First-principles data

Mg2SeS in R-3m, #166 by a learned potential, Reuss's bound at 300 K, on a structure that the potential relaxed and DFT didn't -> MLFF Reuss bound on the bulk modulus at T = 300 K 73.7 GPa
barium zirconium borate in R-3, #148 by PET-OMAD, Reuss's bound at 300 K (on a structure that the potential relaxed and DFT didn't) -> MLFF Reuss bound on the bulk modulus at T = 300 K 71 GPa
WMnO3F3 in P1, #1 by PET-OMat, Reuss's bound at 300 K (on a structure that the potential relaxed and DFT didn't) -> MLFF Reuss bound on the bulk modulus at T = 300 K 30 GPa
Al2La6As7 in R-3, #148 by PET-OMat, Reuss's bound at 300 K (on a structure that the potential relaxed and DFT didn't) -> MLFF Reuss bound on the bulk modulus at T = 300 K 65 GPa
NbTi2Mg2N5 in I41/a, #88 by a learned potential, Reuss's bound at 300 K, on a structure that the potential relaxed and DFT didn't -> MLFF Reuss bound on the bulk modulus at T = 300 K 234.4 GPa
silver diphosphide in P21/c, #14 by a learned potential, Reuss's bound at 300 K, on a structure that the potential relaxed and DFT didn't -> MLFF Reuss bound on the bulk modulus at T = 300 K 71.9 GPa
tetragonal lanthanum vanadate by a learned potential, Reuss's bound at 300 K, on a structure that the potential relaxed and DFT didn't -> MLFF Reuss bound on the bulk modulus at T = 300 K 115.8 GPa [lab value: LaVO4 (I41/amd): bulk modulus = 93 GPa (nanostructure, high-pressure XRD)]
VCo17O24 in P-3m1, #164 by a learned potential, Reuss's bound at 300 K, on a structure that the potential relaxed and DFT didn't -> MLFF Reuss bound on the bulk modulus at T = 300 K 218.4 GPa